cubic LaAlO3 (Pm-3m), +1% biaxial strain in the (001) plane; SevenNet-0 (machine-learned potential); volume per atom: 11 Å³/atom [experiment: unstrained LaAlO3 (Pm-3m): volume = 11.08 Å³/atom (diffraction)]
SbBS (R-3m); rVV10; volume per atom: 18 Å³/atom